DFT results

## rock-salt MgO, (111)-plane biaxial strain: -1.5%
PBEsol results
remark: without LO-TO splitting
top optical phonon: 418 cm⁻¹
experiment: unstrained MgO (rocksalt, Fm-3m): highest zone-centre phonon 401 cm⁻¹ (powder, IR absorption)

## ScAlO$_{3}$ (R32)
MACE-MPA-0 (machine-learned potential) results
remark: without LO-TO splitting
top optical phonon: 654 cm⁻¹

## In3GaTe2Se2 (P3m1)
SevenNet-l3i5+D3(BJ) (machine-learned potential) results
remark: without LO-TO splitting
top optical phonon: 240 cm⁻¹

## AgAlSSe (R3m)
PBE results
remark: without LO-TO splitting
top optical phonon: 510 cm⁻¹

## CdZnS$_{2}$ (P3m1), -3.6% [0001] uniaxial strain, lateral dimensions fixed
PBEsol results
remark: without LO-TO splitting
top optical phonon: 346 cm⁻¹

## Mg$_{2}$Sn$_{3}$O$_{5}$ (R3m)
SevenNet-0 (machine-learned potential) results
remark: without LO-TO splitting
top optical phonon: 521 cm⁻¹

## w-AlN, (0001)-plane biaxial strain: -1.5%
MACE-MPA-0 (machine-learned potential) results
remark: without LO-TO splitting
top optical phonon: 737 cm⁻¹
experiment: AlN (F-43m): highest zone-centre phonon 646 cm⁻¹ (film, infrared spectroscopic ellipsometry)

## K2NiF4-type Ca$_{2}$SiO$_{4}$ (I4/mmm), (110)-plane biaxial strain: +2%, cell clamped out of plane
PBEsol results
remark: without LO-TO splitting
top optical phonon: 709 cm⁻¹

## rock-salt ZrS (Fm-3m)
PBEsol results
remark: without LO-TO splitting
top optical phonon: 261 cm⁻¹

## L12 ZrIr3 (Pm-3m), +0.5% biaxial strain in the (001) plane
PBE results
remark: doubtful: differences from other cells or methods may come from unequal k-meshes, smearings or other settings; without LO-TO splitting
top optical phonon: 199 cm⁻¹

## BC8 Si
LDA results
remark: without LO-TO splitting
top optical phonon: 461 cm⁻¹
experiment: Si (diamond cubic, Fd-3m): highest zone-centre phonon 520 cm⁻¹ (single crystal, micro-Raman)

## 4H-Ge (P6$_{3}$/mmc), sheared by +2.25% between the [1-100] and [0001] axes
Tersoff (force field) results
remark: without LO-TO splitting
top optical phonon: 335 cm⁻¹
experiment: unstrained Ge (diamond, Fd-3m): highest zone-centre phonon 300.7 cm⁻¹ (single crystal, 298 K, Raman scattering)

## δ′-NbN (P6$_{3}$/mmc), [0001] axis strained uniaxially by +3%
PBEsol results
remark: without LO-TO splitting
top optical phonon: 631 cm⁻¹

## SnPb$_{2}$C$_{3}$ (Imm2)
PBEsol results
remark: without LO-TO splitting
top optical phonon: 603 cm⁻¹

## HfSiO$_{4}$ (F-43m)
PBEsol results
remark: without LO-TO splitting
top optical phonon: 1071 cm⁻¹
experiment: HfSiO4 (I41/amd): highest zone-centre phonon 1022 cm⁻¹ (powder, Raman spectroscopy)

## YAlN2 (P3m1)
MACE-MPA-0 (machine-learned potential) results
remark: without LO-TO splitting
top optical phonon: 671 cm⁻¹

## SiO2 (Fd-3m), +1.2% uniaxial strain along [111]
non-SCC DFTB (tight binding) results
remark: without LO-TO splitting
top optical phonon: 1269 cm⁻¹
experiment: unstrained SiO2 (P42/mnm): highest zone-centre phonon 966.2 cm⁻¹ (Raman)

## PbBi2Te4 (I-4m2)
PET-OMAD-S (machine-learned potential) results
remark: without LO-TO splitting
top optical phonon: 113 cm⁻¹

## Ba$_{2}$SnZrO$_{6}$ (P4/mmm)
PBEsol results
remark: without LO-TO splitting
top optical phonon: 712 cm⁻¹

## Mg$_{4}$SiGe (P4/mmm)
PET-MAD-S 1.6+D3(BJ) (machine-learned potential) results
remark: without LO-TO splitting
top optical phonon: 347 cm⁻¹

## In6AlP4As3 (R3m)
GFN1-xTB (tight binding) results
remark: without LO-TO splitting
top optical phonon: 372 cm⁻¹

## NiPd$_{2}$Zn (P4/mmm)
MACE-MPA-0 (machine-learned potential) results
remark: without LO-TO splitting
top optical phonon: 209 cm⁻¹

## In$_{4}$S$_{3}$Se$_{3}$ (R32), (10-10)-plane biaxial strain: -3.6%
PBE results
remark: without LO-TO splitting
top optical phonon: 290 cm⁻¹

## In$_{2}$GaAlO$_{6}$ (P-6m2)
PBEsol results
remark: without LO-TO splitting
top optical phonon: 717 cm⁻¹

## ScGaN$_{2}$ (P3m1), fixed InGaN$_{2}$ cell
PBE results
remark: without LO-TO splitting
top optical phonon: 566 cm⁻¹

## Ba2LaCu2NbO8 (P4/mmm)
MACE-MPA-0 (machine-learned potential) results
remark: without LO-TO splitting
top optical phonon: 604 cm⁻¹

## defect chalcopyrite ZnIn$_{2}$Se$_{4}$, (001)-plane biaxial strain: +2%, cell clamped out of plane
PBEsol results
remark: without LO-TO splitting
top optical phonon: 204 cm⁻¹

## Sb2Te3 (R-3m)
CHGNet 0.3.0+D3(BJ) (machine-learned potential) results
remark: without LO-TO splitting
top optical phonon: 124 cm⁻¹
experiment: highest zone-centre phonon 165.3 cm⁻¹ (rhombohedral layered tetradymite type, single crystal, 300 K, Raman spectroscopy)

## PbFCl-type BaFBr, [110] axis strained uniaxially by -2.4%
PBEsol results
remark: without LO-TO splitting
top optical phonon: 266 cm⁻¹

## Si$_{5}$Ge$_{3}$Sn$_{2}$ (R3m)
GFN1-xTB (tight binding) results
remark: without LO-TO splitting
top optical phonon: 432 cm⁻¹

## Pb$_{2}$ScNbO$_{6}$ (P4/mmm)
SevenNet-l3i5 (machine-learned potential) results
remark: without LO-TO splitting
top optical phonon: 713 cm⁻¹

## VH (Fm-3m), fixed NiH cell
MACE-MPA-0 (machine-learned potential) results
remark: without LO-TO splitting
top optical phonon: 1405 cm⁻¹